compound  symmetry  system  theory  remark  result  measured
K₂HgTiTe₄  I4̄2m, no. 121  -4.5% biaxial strain in the (001) plane, other dimensions held  DFT (PBE)  -  calculated direct gap Eg,dir 1.073 eV  -
Sn₂SSe  -  2D slab  hybrid DFT (HSE06)  -  electron affinity χ 3.1 eV  -
CoAg2Cu  P-6m2  +1% biaxial strain in the (0001) plane, other dimensions held  DFT (PBE)  -  magnetic moment 0.4 μB/atom  -
WMoAl₁₀  P312, no. 149  +2% uniaxial strain along [11-20]  DFT (PBEsol)  -  D(E) averaged from about 0.4 eV below to about 0.4 eV above EF 0.197 states/eV per atom; E_strained − E_unstrained 3.856 meV atom⁻¹; uniaxial stress σ (positive in tension) 4.142 GPa  -
MgZnSi₂O₆  R3, no. 146  -  rigid-ion Morse (force field)  -  lowest Γ-point phonon frequency excluding acoustic modes (imaginary reported as negative) 172.7 cm-1  -
chromium ditelluride  -  2D slab, +1.6% uniaxial strain along a shortest lattice vector, other dimensions held  DFT (LDA)  -  D(E) averaged from about 0.2 eV below to about 0.2 eV above EF 0.635 states/eV per atom; electron spin polarization in an energy window around EF 71.59 %; largest local magnetic moment (spin contribution) 2.966 μ_B; E_strained − E_unstrained 1.569 meV atom⁻¹; in-plane uniaxial stress (+ tensile, − compressive) 0.819 N/m  -
germanium(II) sulfide  -  2D slab, +2.4% biaxial strain in its plane  DFT (PBE)  -  electron effective mass m* 0.41 mₑ  -
Al₃As₂Sb  I4̄m2, no. 119  -  DFT (PBEsol)  doubtful  total (electronic + ionic) dielectric constant 12  -
α-germanium(II) telluride  -  -0.75% biaxial strain in the (0001) plane  PET-OMat-S (machine-learned potential)  -  E_strained − E_unstrained 0.633 meV atom⁻¹; ⟨σ∥⟩ (tension positive) -0.457 GPa  -
Cd2SeTe  P-4m2  -  PET-OMat-S (machine-learned potential)  -  atomic volume 33 Å3/atom  -
aluminium nitride  -  -0.75% uniaxial strain along [11-20]  MEAM (force field)  -  atomic volume 10 Å3/atom  unstrained AlN (P63mc): volume = 10.43 Å³/atom (diffraction)
elemental ruthenium  -  +1% biaxial strain in the (0001) plane, other dimensions held  DFT (PBEsol)  -  D(E) averaged from about 0.2 eV below to about 0.2 eV above EF 0.787 states/eV per atom; mean carrier speed at the Fermi energy 6.824 10⁵ m/s; E_strained − E_unstrained 5.704 meV atom⁻¹; ⟨σ∥⟩ (tension positive) 7.696 GPa  -
lithium nitrate  R3m, no. 160  -  PBE+D3(BJ)  -  mh* (harmonic average over directions) 2.106 mₑ  -
η-Cu₂In  P6₃/mmc, no. 194  -  DFT (PBE)  -  atomic volume 16 Å3/atom  -
Co₃Au₃O₈  R32, no. 155  -  PET-OMat-S (machine-learned potential)  -  polycrystalline shear modulus in the Voigt-Reuss-Hill approximation 26.70 GPa; E_Hill 74.35 GPa; elastic constant C11 146.4 GPa; elastic constant C12 85.38 GPa; elastic constant C13 106.1 GPa; elastic constant C33 155.8 GPa  -
W2ReS6  -  sheet  DFT (PBEsol)  -  D(E) averaged from about 0.2 eV below to about 0.2 eV above EF 0.500 states/eV per atom  -
CdHgTe₂  P3m1, no. 156  -  DFT (r2SCAN)  -  atomic volume 35 Å3/atom  -
VNBr  Cmmm, no. 65  -  DFT (PBE)  -  atomic volume 15 Å3/atom  -
Sr2NbTiO6  P4/mmm  -  DFT (PBE)  -  a 4.007 Å; c-axis lattice parameter 8.007 Å; ρ_calc 5.322 g/cm^3; mean distance to the closest neighbouring atom 2.149 Å  -
Mn₂SeSO₈  Amm2, no. 38  spins alternating (100) planes  DFT (PBE)  -  largest local magnetic moment (spin contribution) 4.470 μ_B; total energy relative to the ferromagnetically initialized calculation -33.95 meV per Mn atom  -
WMoCo₂Al₄  Pmm2, no. 25  -0.5% biaxial strain in the (001) plane  DFT (PBE)  not the ground state  calculated energy gap 0.0 eV  -
Y₃Sc₃FeSb₂  Amm2, no. 38  -  PET-OMat-S (machine-learned potential)  without LO-TO splitting  top zone-centre optical mode 223 cm-1  -
Cu4In3Sn  Pmm2  -  DFT (r2SCAN)  -  longest Sn–neighbour distance in the first coordination sphere 2.787 Å  -
alpha-caesium chloride  -  +1.5% biaxial strain in the (001) plane  AM05  -  atomic volume 36 Å3/atom  unstrained CsCl (Pm-3m): volume = 35.04 Å³/atom (diffraction)
GaSbSe₃  -  2D slab  DFT (PBE)  doubtful  D(E) averaged from about 0.2 eV below to about 0.2 eV above EF 0.248 states/eV per atom  -
CdZnTe2  R3m  -2.4% biaxial strain in the (0001) plane  HSE06@PBE  -  calculated direct gap Eg,dir 1.337 eV  -
GeSSe  -  2D slab  BLYP  doubtful  electron affinity χ 5.2 eV  -
KInS₂  R3̄m, no. 166  +1.5% biaxial strain in the (0001) plane  DFT (PBEsol)  -  strain component in the direction normal to (0001) -1.037 %  -
Sn₄SSeTe₂  C2/m, no. 12  -  MACE-MPA-0 (machine-learned potential)  -  formation energy from the elements -0.4 eV atom⁻¹  -
InB₄As₅  R3m, no. 160  -  DFT (PBEsol)  -  formation energy from the elements 0.1 eV atom⁻¹  -
MoWN₂  P6̄m2, no. 187  -  DFT (PBEsol)  -  atomic volume 10 Å3/atom  -
Rh₅Co₂Zn₅C₃  Pmma, no. 51  -  DFT (PBE)  -  magnetic moment 0.0 μB/atom  -